Formula  Space group  Case  Functional  Remark  Result  experiment
In(HF)(HF2)F2  P-1, #2  (001) face  r2SCAN+rVV10  -  semilocal ionisation energy 10.57 eV; semilocal electron affinity 4.79 eV  -
MnP-type NiSi  Pnma  (012) surface, no spin  DFT (r2SCAN)  -  work function 4.67 eV  NiSi (Pnma): work function 4.84 eV (approximate value)
Rb2Sc2HfO6  P63/mcm, #193  -  hybrid DFT (HSE06)  -  calculated band gap 5.68 eV  -
NaCaAsO4  Cmcm  -  hybrid DFT (HSE06)  -  calculated least direct gap 5.53 eV; calculated band gap with spin-orbit coupling 5.53 eV  -
Ta2SiC3  R3m  -  DFT (r2SCAN)  -  volume 11.1 Å³/atom  -
Ga2GeO5  Pnma  -  DFT (r2SCAN)  -  energy of formation -1.95 eV/atom  -
Pd2Pt3Al2  Ibam, #72  (110) face  DFT (r2SCAN)  -  work function 4.83 eV  -
Ca3AlAs3  Pnma  -  r2SCAN, with faces that a learned potential relaxed and DFT didn't  -  formation energy of a 5 nm particle, from slabs that a learned potential relaxed and DFT didn't -1.100 eV per atom  -
α-Fe2O3  R-3c  (01-12) surface  r2SCAN+U  -  ionization energy 6.10 eV  Fe2O3 (hematite (alpha, corundum type), R-3c): ionisation energy 6.6 eV (film, photoelectron spectroscopy)
Lu2RuAl  P4/mmm  (211) surface  DFT (r2SCAN)  -  work function 3.30 eV  -
TiTaFeCoAs2  Pmn21, #31  (122) face, spin-restricted  DFT (PBEsol)  may be polar  surface energy 2.40 J/m2  -
Hf2Ni2SnGe  P-4m2  -  r2SCAN+rVV10  -  net moment 0.00 μB/atom  -
Hf(CN2)Cl2  Cmmm  -  DFT (r2SCAN)  -  density 3.48 g/cm³; cohesive energy 5.50 eV/atom  -
zincblende Sn0.5Si0.5  -  -  r2SCAN+rVV10  -  net moment 0.00 μB/atom  -
Zr3C2As2  P-3m1, #164  -  DFT (r2SCAN)  -  density 6.51 g/cm³; energy above competing phases 241 meV/atom; cohesive energy 6.24 eV/atom; states at Fermi level 0.40 per eV per atom  -
CaSiF6  P4/nmm  -  DFT (r2SCAN)  -  energy of formation -3.66 eV/atom  CaSiF6 (tetragonal): formation enthalpy -2824 kJ/mol (298.15 K)